Computed values

Ni$_{2}$Sc$_{2}$Sn in P4/mbm, no. 127
functional: DFT-r2SCAN
atomic volume: 17 Å^3/atom
experiment: volume = 17.00 Å³/atom (diffraction)

B$_{8}$Ba$_{23}$O$_{24}$P$_{8}$Pb in P3m1, no. 156
functional: DFT-r2SCAN
ρ: 4.74 g/cc
signed distance to the hull of all other phases (positive above): 28 meV atom⁻¹
cohesive energy: 5.49 eV/atom

BeCa$_{2}$Sb$_{2}$ (110) in I$\bar{4}$2d, no. 122
functional: r2SCAN+rVV10
specific surface energy: 0.9 J m⁻²

In2GaAlP4 in Pc, #7
functional: DFT-HSE06
theoretical E$_{g}$ (direct): 2.31 eV

IrMgSi in Pnma, no. 62
functional: DFT-r2SCAN
E$_{f}$: -0.8 eV/atom

CuO$_{3}$Ta in R$\bar{3}$, no. 148
functional: r2SCAN+U+rVV10
ρ: 8.42 g/cc
signed distance to the hull of all other phases (positive above): 97 meV atom⁻¹

Al$_{6}$MgO$_{16}$Sc$_{4}$ in C2/m, no. 12
functional: PBE0
E$_{f}$: -3.3 eV/atom

LiAlC in P4/nmm
functional: DFT-r2SCAN
ionisation energy of a hydrogen-like donor: 43.5 meV
a$_{B}$* of a hydrogen-like donor: 13.1 angstrom
static relative permittivity ε$_{r}$ screening a point charge: 12.2

B$_{3}$BrH$_{12}$Na$_{4}$ in P$\bar{4}$2m, no. 111
functional: DFT-HSE06
theoretical band gap E$_{g}$: 7.2 eV

MoV (111) in Pm$\bar{3}$m, no. 221
functional: DFT-PBEsol
work function: 4.1 eV

Cd2TeS in I-42d
functional: DFT-HSE06
theoretical E$_{g}$ (direct): 1.59 eV
theoretical fundamental gap including spin–orbit effects: 1.45 eV

S$_{15}$Zn$_{16}$ in I$\bar{4}$3m, no. 217
functional: DFT-r2SCAN
total magnetic moment per atom: 0.0 μB per atom